DFT (LDA) predicts that a sheet of GeSe (+3% uniaxial strain along a shortest lattice vector) (remark: doubtful: the k-points may have missed a band edge, or a crossing of bands) has a CBM depth below vacuum of 3.78 eV. DFT-PBEsol predicts that delafossite silver indium oxide in R-3m (-0.5% biaxial strain in the (0001) plane) has a lattice parameter a of 3.263 Å, a unit-cell parameter c of 18.87 Å, a ρ_calc of 7.293 g/cm3, an average nearest-neighbor distance of 2.090 Å, a smallest first-neighbour distance of oxygen of 2.063 Å and a maximum distance from O to its first-shell neighbors of 2.172 Å. Measurements on unstrained AgInO2 (3-layer polytype, R-3m) find a = 3.276, c = 18.875 Å (powder X-ray diffraction). RPBE predicts that MgCdZn2O4 in P3m1 (P3m1 order with 10% unlike pairs) (remark: doubtful: it includes the strain energy of another functional's geometry) has a heat of formation of -1.46 eV per atom. DFT-PBE gives FeNiSi2O6 in R-3 (-1% biaxial strain in the (0001) plane) a lattice parameter a of 4.995 Å, a unit-cell parameter c of 14.94 Å, a ρ_calc of 4.117 g/cm3, an average nearest-neighbor distance of 1.699 Å, a smallest first-neighbour distance of nickel of 2.102 Å and a maximum distance from Ni to its first-shell neighbors of 2.102 Å.